Simulation summary

WC gives InGa<sub>3</sub>As<sub>3</sub>Sb(010) surface (Cm) (8.3 Å film) an ionization potential of 4.9 eV.
In the lab, WS2 (R3m) shows an ionisation energy of 5.74 eV (film, 1 layer). LDA gives a sheet of WS2 (P63/mmc) (1 layer) an ionization potential of 5.7 eV.
HSE06@PBE predicts that a neutral S vacancy defect (VS) in a sheet of Ge<sub>2</sub>SSe (36-atom cell) has an ionization potential of 4.6 eV.
LDA gives the (11-20) surface of ilmenite-type ZnGeO3 (R-3) (5.0 Å film) an ionization potential of 7.4 eV.
r²SCAN predicts that a 2D slab of CdSn<sub>5</sub>O<sub>6</sub> (Pmm2) (1 layer) (remark: doubtful) has an ionization potential of 5.0 eV.
LDA predicts that a sheet of Ga2SeS has an ionization potential of 6.2 eV.
HSE06 gives a sheet of TaVO5 (P21/m) (1 layer) an ionization potential of 9.7 eV.
PBEsol gives a 2D slab of HfSnMoS<sub>6</sub> an ionization potential of 5.7 eV.
HSE06 predicts that a 2D slab of γ-indium monoselenide (R3m) (1 layer) has an ionization potential of 6.5 eV.
HSE06@PBE gives a 2D slab of SnGeSe<sub>2</sub> (P2<sub>1</sub>/m) (1 layer) (remark: doubtful) an ionization potential of 4.5 eV.
In the lab, SiO2 (amorphous) shows an ionisation energy of 9.4 eV. PBE predicts that the (110) surface of SiO2 (C2221) (13.0 Å film) has an ionization potential of 6.3 eV.
vdW-DF2 predicts that Ge<sub>3</sub>Sn(010) surface (P2<sub>1</sub>/m) (6.2 Å film, hydrogen-capped) has an ionization potential of 5.3 eV.
HSE06@PBE gives a sheet of Hg3AsSe4I (P63mc) (2 layers) (remark: doubtful) an ionization potential of 5.8 eV.
PBEsol gives the (100) surface of Ba2PbAs2 (Cmc21) (6.7 Å film) an ionization potential of 3.4 eV.
r²SCAN gives a (001)-oriented slab of copper(I) sulfide (Cu<sub>2</sub>S) (about 8 Å thick, with Li for the outermost Cu) an ionization potential of 3.1 eV.
r2SCAN+D4 predicts that a sheet of InSbSe3 (R3m) (2 layers) (remark: doubtful) has an ionization potential of 6.0 eV.
Measurements on MgO (Fm-3m) find an ionisation energy of 6.7 eV (MIES). PBE predicts that the (110) surface plane of magnesium oxide (MgO) (Fm-3m) (19.3 Å film) has an ionization potential of 4.7 eV.
In experiments on GaSe (phase not stated), the ionisation energy is 5.4 eV. PBE+D3(BJ) gives a sheet of delta-GaSe (P63mc) (2 layers) an ionization potential of 5.5 eV.
r2SCAN+D3(BJ) predicts that a sheet of HfSnS4 (P2/m) (2 layers) has an ionization potential of 6.9 eV.
r²SCAN predicts that Mg<sub>3</sub>ZnO<sub>4</sub>(110) surface (P4/mmm) (6.3 Å film) has an ionization potential of 4.9 eV.
HSE06 predicts that a (11-20)-oriented slab of lithium gallium selenide (LiGaSe<sub>2</sub>) (about 8 Å thick (on the ordered crystal's own axes)) has an ionization potential of 6.4 eV.
optB88-vdW gives a 2D slab of In<sub>2</sub>SeS (P3m1) (3 layers) (remark: doubtful) an ionization potential of 5.8 eV.
PBE predicts that GaAlAs<sub>2</sub>(010) surface (Cm) (10.1 Å film) has an ionization potential of 5.0 eV.
BLYP predicts that AuAlTe<sub>2</sub>(11-20) surface (P3m1) (8.8 Å film) has an ionization potential of 5.0 eV.